Simulation summary

MACE-MPA-0 (machine-learned potential) predicts that bct Sn (I4/mmm, #139) (uniaxial strain ∥ [100]: -2.4%) has a volume of 27.6 Å³ per atom. When unstrained Sn (I4/mmm) is measured, the volume is 29.51 Å³/atom (diffraction).
MACE-MPA-0 (machine-learned potential) gives monoclinic zirconium nickel silicide ZrNiSi4 (P2/c, #13) a volume of 15.3 Å³ per atom.